DFT results

HISS run on monoclinic aluminium niobate [#12] finished: theoretical band gap E_g = 5.91 eV
DFT (r2SCAN) run on Cs₂CaI₄ [#139] finished: unit-cell parameter a = 6.130 Å, c-axis length = 19.30 Å, crystal density = 3.726 g/cc, avg. NN distance r_NN = 3.300 Å, mean nearest-neighbour (NN) separation for iodine = 3.095 Å
SevenNet-0 (machine-learned potential) run on MgSc2CSb [P4/mmm] finished: formation enthalpy = -0.69 eV per atom
DFT (LDA) run on iron monosilicide [#191] finished: theoretical band gap E_g = 0.00 eV [experiment: FeSi (cubic B20, P213): band gap = 0.07 eV (single crystal, infrared reflectivity)]
revPBE0 run on ordered Ga₀.₄Al₀.₆N [#160], at 2 GPa finished: theoretical band gap E_g = 5.04 eV [experiment: Ga0.4Al0.6N (alloy, P63mc): band gap = 5.0 eV (film, 10 K, band-edge photoluminescence peak)]
WC run on LaRhSiN [P4/nmm] finished: density of states within about 0.2 eV of the Fermi energy = 0.366 states/eV per atom
WC run on B2 PdCu [Pm-3m] finished: formation enthalpy = -0.09 eV per atom [experiment: formation enthalpy = -25.3 kJ/mol]
DFT (r2SCAN) run on rutile TiO2 [P42/mnm] (remark: without LO-TO splitting) finished: highest Γ-point phonon frequency = 812 cm^-1 [experiment: highest zone-centre phonon = 826 cm⁻¹ (rutile, B2g, highest Raman-active mode)]
r2SCAN-L run on Sc4HfTiIr6 [C2/m], +1% biaxial strain in the (100) plane finished: theoretical band gap E_g = 0.00 eV
hybrid DFT (HSE06) run on RuIr₄ [#166] finished: cell volume per atom = 13.8 A^3/atom
DFT (r2SCAN) run on In5P3AsSb [R3m] finished: formation enthalpy = -0.31 eV per atom
DFT (r2SCAN) run on Bi₂Se₂Te [#71] finished: cell volume per atom = 34.6 A^3/atom [experiment: Bi2Se2Te (R-3m): volume = 29.43 Å³/atom (diffraction)]